{"compound": "L12 Fe3Pt", "space_group": "Pm-3m, no. 221", "system": "+1.2% biaxial strain in the (001) plane", "experimental value": "unstrained Fe0.75Pt0.25 (Pm-3m): saturation moment per atom 2.15 μB", "method": "WC", "magnetic moment per atom [μ_B/atom]": 2.11}
{"compound": "ordered CdSe0.2Te0.8", "space_group": "C2/m, no. 12", "method": "DFT (PBE)", "density of states within about 0.2 eV of the Fermi energy [states/eV per atom]": 0.318}
{"compound": "In2AlP2Sb", "space_group": "I-4m2, no. 119", "system": "+1.5% biaxial strain in the (001) plane", "method": "PET-MAD-S 1.6 (machine-learned potential)", "V/N [Å^3/atom]": 26.9}
{"compound": "IrPdSi2", "space_group": "Pmn2_1, no. 31", "method": "r2SCAN meta-GGA", "density of states within about 0.2 eV of the Fermi energy [states/eV per atom]": 0.167}
{"compound": "ordered Ge1.5Sn1.5N4", "space_group": "Pm, no. 6", "system": "+2% uniaxial strain along [001], other dimensions held", "method": "DFT (PBE)", "me* [m_e]": 0.12}
{"compound": "GeSiCSn", "space_group": "Pmn2_1, no. 31", "system": "+1.5% uniaxial strain along [100]", "method": "DFT (PBEsol)", "lattice parameter a [Å]": 3.146, "b-axis length [Å]": 8.596, "unit cell dimension c [Å]": 5.002, "calculated density [g/cc]": 5.681, "mean nearest-neighbor separation [Å]": 2.140, "shortest Si nearest-neighbour distance [Å]": 1.862}
{"compound": "Pt3Zn2Al", "space_group": "P4/mmm", "method": "DFT (PBE)", "calculated density [g/cc]": 14.10, "mean nearest-neighbor separation [Å]": 2.660, "lattice parameter a [Å]": 2.859, "unit cell dimension c [Å]": 10.71, "Pt-site bond distance averaged over the first neighbor shell [Å]": 2.828}
{"compound": "zinc-blende SiGe", "space_group": "F-43m", "method": "DFT (PBE)", "calculated minimum direct band gap [eV]": 1.367}
{"compound": "SnBi2Te4", "space_group": "I-4m2", "system": "-0.5% uniaxial strain along [001]", "experimental value": "unstrained SnBi2Te4 (trigonal, R-3m): density 7.49 g/cm³ (calculated from lattice parameters)", "method": "DFT (PBE)", "lattice parameter a [Å]": 6.323, "unit cell dimension c [Å]": 12.51, "calculated density [g/cc]": 6.951, "mean nearest-neighbor separation [Å]": 3.137, "shortest Bi nearest-neighbour distance [Å]": 3.127, "largest Bi–ligand distance in the first coordination shell [Å]": 3.162}
{"compound": "Au4AgIn2Sn", "space_group": "Pmm2, no. 25", "method": "DFT (PBE)", "V/N [Å^3/atom]": 21.5}
{"compound": "Zr2TiSe6", "space_group": "P-3m1, no. 164", "method": "r2SCAN meta-GGA", "remark": "doubtful: it includes the strain energy of another functional's geometry", "enthalpy of formation [eV atom⁻¹]": -1.11}
{"compound": "ordered In0.5Ga0.5Sb", "space_group": "Cm, no. 8", "system": "Cm order with 54% unlike pairs", "method": "MACE-MPA-0 (machine-learned potential)", "Voigt–Reuss–Hill shear modulus [GPa]": 21.18, "Hill Young's modulus EH [GPa]": 54.86, "ω_max(Γ) of the simulation cell [cm-1]": 195.9, "relative energy taking the Cm atomic ordering with 58% unlike-species pairs as zero [meV/atom]": 4.220, "Poisson's ratio (Voigt–Reuss–Hill average)": 0.295, "Vickers hardness (empirical model) [GPa]": 3.198}
{"compound": "BaSrTiSnO6", "space_group": "I-4, no. 82", "method": "DFT (PBEsol)", "remark": "doubtful", "hole effective mass (harmonic mean over directions) [m_e]": 1.150}
{"compound": "TiSi3O8", "space_group": "C2, no. 5", "method": "DFT (PBE)", "V/N [Å^3/atom]": 17.6}
{"compound": "AlBN2", "space_group": "P3m1", "method": "PBEsol+SOC", "calculated minimum direct band gap [eV]": 4.717}
{"compound": "InSc2N3", "space_group": "P-3m1, no. 164", "method": "MACE-MPA-0 (machine-learned potential)", "K0 [GPa]": 175}